CHGNet 0.3.0 (machine-learned potential) predicts that AgMnSe₂ in P-3m1 has an atomic volume of 21 Å³ per atom.

DFT-HSE06 predicts that a neutral vacancy on the Mo sublattice (V_{Mo}) in MoRh₇ in Fm-3m (supercell of 32 atoms) has a mean density of states in a window of roughly ±0.4 eV centred on EF of 0.790 states/eV per atom.

DFT-PBEsol predicts that Ce substituting for La in LaIrH6 in R-3m (1 in 4) has a lattice parameter a of 4.604 Å, a cell length c of 11.59 Å, a doped-site bond distance d_avg, averaged over the 12 nearest neighbours of 2.509 Å and a change in average atomic volume of -0.933 %.

DFT-r2SCAN gives a (110) slab of WRhPt in I4mm (d_slab = 9.7 Å) a surface energy per unit area of 2.8 J m-2.

DFT-HSE06 predicts that a sheet of GeI2 in P63mc (2 layers) has a computed lowest direct bandgap of 2.918 eV and a hole effective mass mh* harmonically averaged over directions of 0.997 m₀. Experimentally, bulk GeI2 (P-3m1) has a band gap of 2.59 eV (optical measurement).

r2SCAN+D3(BJ)+SOC predicts that a (100) slab of Sc₂Pd₂Ge in C2/c (d_slab = 8.5 Å) has a mean density of states in a window of roughly ±0.2 eV centred on EF of 0.587 states/eV per atom.

DFT-r2SCAN predicts that a neutral O self-interstitial (Oᵢ) in SrCuO₆I in P312 (27-atom simulation cell, with respect to the elemental phases) (remark: doubtful: two programs disagree under PBEsol) has an E_form of 1.5 eV.

DFT-r2SCAN gives the (11-20) surface of Li4SrAs2 in R-3m (6.6 Å film) an ionisation energy of 3.9 eV.

HISS gives a (11-20) slab of LuTeH in P-6m2 (d_slab = 7.7 Å) (remark: doubtful: it includes the strain energy of another functional's geometry) a surface energy per unit area of 0.7 J m-2.

DFT-PBEsol predicts that Pb₂Sn₄ZnHgSe₈ in C2/m (remark: doubtful: the cell and its end members may not have kept one structure) has an enthalpy of mixing ΔH_mix from the P2/m end members PbSn₂HgSe₄ and PbSn₂ZnSe₄ of 2.127 meV per atom.

DFT-PBEsol predicts that a substitutional B impurity at the N site (B_{N}) in Ba₂IrAgN in P4/mmm (1-in-6 replacement) has a mean density of states in a window of roughly ±0.4 eV centred on EF of 0.392 states/eV per atom.

DFT-r2SCAN predicts that a neutral vacancy on the N sublattice (V_{N}) in Ti₂GeN in R-3m (supercell of 28 atoms) has an average outward displacement of the defect's nearest neighbors of 0.054 Å and a largest atomic shift in the host crystal of 0.061 Å.

r2SCAN+SOC predicts that La5Ag4Sn in P4/mmm has a mean density of states in a window of roughly ±0.2 eV centred on EF of 0.896 states/eV per atom.

mBEEF predicts that a (11-20) slab of SrIrCuZn in R3m (d_slab = 8.6 Å) has a WF of 3.6 eV.

DFT-PBEsol predicts that a substitutional Mo impurity at the Ti site (Mo_{Ti}) in Ti₃Ir₂In₃ in P-62m (1-in-9 replacement) has a mean density of states in a window of roughly ±0.4 eV centred on EF of 0.546 states/eV per atom.

HISS gives a (010) slab of InGaB₂As₄ in P1 (d_slab = 9.2 Å) a CBM depth below vacuum of 4.2 eV.

r2SCAN+rVV10 predicts that a (100) slab of FeIrB in Fdd2 (d_slab = 8.4 Å) has a net magnetic moment μ of 1.0 μ_B/atom.

v2-sregTM predicts that a substitutional Nb impurity at the Zr site (Nb_{Zr}) in Hf₃ZrC₂S₂ in P3m1 (1-in-4 replacement) has a mean density of states in a window of roughly ±0.4 eV centred on EF of 0.254 states/eV per atom.

PET-OMAD-S+D3(BJ) (machine-learned potential) gives a substitutional P impurity at the As site (P_{As}) (site 6 of 6) in InAl₂As₃ in P1 (1-in-12 replacement) a ΔE_sub of -0.2 eV.

HSE12 predicts that a (11-20) slab of In₄AlN₂As₃ in R3m (d_slab = 5.9 Å) has a computed band gap of 1.3 eV.

DFT-PBEsol predicts that a neutral vacancy on the Fe sublattice (V_{Fe}) (site 3 of 3) in HfTaFe₄ in P-3m1 (supercell of 36 atoms) (remark: doubtful) has a mean density of states in a window of roughly ±0.4 eV centred on EF of 1.198 states/eV per atom, a spin polarization around the Fermi energy of -8.83 %, a total magnetization of the cell of 20.08 μ_B and a highest spin moment of any atom of 1.399 μ_B.

DFT-PBEsol predicts that a neutral vacancy on the Y sublattice (V_{Y}) (next to 3 As, 1 Ge and 2 S) in Y₈GeAs₄S₃ in R-3m (32-atom simulation cell, with respect to the elemental phases) has an E_form of 4.5 eV.

DFT (LDA) predicts that a neutral P-on-B antisite in InBPAs in Pmm2 (32-atom cell, from the pure elements) (remark: doubtful: it includes the strain energy of another functional's geometry) has an E_form of 0.0 eV.

DFT-HSE06 gives a neutral vacancy on the Ca sublattice (V_{Ca}) (6-fold site) in Ca₂Zn₂As₃ in P-1 (28-atom simulation cell, with respect to the elemental phases) (remark: doubtful: it includes the strain energy of another functional's geometry) an E_form of 4.0 eV.

DFT-HSE06 predicts that La2Sc in R32 has a mean density of states in a window of roughly ±0.2 eV centred on EF of 1.207 states/eV per atom.

DFT-HSE06 predicts that Ta₄V₄Ga₃Ge in P2/m has a formation energy per atom of -0.3 eV/atom.

HSE12s predicts that Al₃Ga₃PAs₂Sb₃ in Cm has a computed band gap of 1.0 eV.

DFT-PBEsol gives Nb3V2Ru3 in Amm2 a formation energy per atom of -0.2 eV/atom.

DFT-r2SCAN predicts that a (110) slab of Ir₂PtNiAl₄ in P4mm (d_slab = 6.2 Å) has a mean density of states in a window of roughly ±0.2 eV centred on EF of 0.494 states/eV per atom.

DFT-r2SCAN gives the (110) surface of CoAgAl2 in Fm-3m (8.5 Å film) a mean NN distance of 2.513 Å, a separation of the film's two opposite outermost atomic planes of 6.990 Å and a shortest interatomic distance d_min of 2.387 Å.

DFT (LDA) gives Ni₃Cu in Imm2 a mean density of states in a window of roughly ±0.2 eV centred on EF of 1.326 states/eV per atom, an average Fermi velocity of 2.090 10⁵ m/s, a spin polarization around the Fermi energy of -72.08 % and a highest spin moment of any atom of 0.523 μ_B.

rev-vdW-DF2 gives a nanosheet of CuO₂ in R-3m (1-layer slab) a WF of 7.8 eV.